rVV10 run on Re1 S2 Se2 Sn1 (Cm, monoclinic) finished: magnetic moment = 0.16 μB/atom
DFT (PBEsol) run on Br1 P1 V1, sheet, under an in-plane biaxial strain of +1% (remark: doubtful) finished: magnetic moment = 0.09 μB/atom
DFT (r2SCAN) run on ordered Fe3Ge0.5Si0.5 (P4/mmm, tetragonal) finished: magnetic moment = 1.91 μB/atom
LDA+U run on BiCoO2S (Pmm2) (remark: not the ground state) finished: magnetic moment = 0.46 μB/atom
DFT (PBEsol) run on Ag6 Co5 Cu1 (P3m1, trigonal) finished: magnetic moment = 0.75 μB/atom
DFT (r2SCAN) run on ScCoO3 (P4mm), at 3 GPa finished: magnetic moment = 0.40 μB/atom
DFT (PBEsol) run on Fe2 Ge1 O6 Sr1 (P4/mmm, tetragonal), at 2 gigapascals finished: magnetic moment = 0.63 μB/atom
DFT (PBEsol) run on Co1 Ni3 (Cmmm, orthorhombic) finished: magnetic moment = 0.88 μB/atom; vs experimental value: Co1 Ni3 (alloy, Fm-3m): saturation moment per atom 0.9625 μB (magnetic induction)
rVV10 run on ordered MnS0.5Se0.5 (P4mm, tetragonal), +1.5% biaxial strain parallel to (001) finished: magnetic moment = 0.00 μB/atom
DFT (PBE) run on Al2 Bi1 O6 Ru1 (R3, rhombohedral), constrained to the BiRuFe2O6 lattice finished: magnetic moment = 0.10 μB/atom
revPBE run on Ca1 Fe2 S4 (I4_1/amd, tetragonal) finished: magnetic moment = 0.00 μB/atom
DFT (PBEsol) run on Fe1 Li1 Sb1 (P4/nmm, tetragonal) finished: magnetic moment = 0.71 μB/atom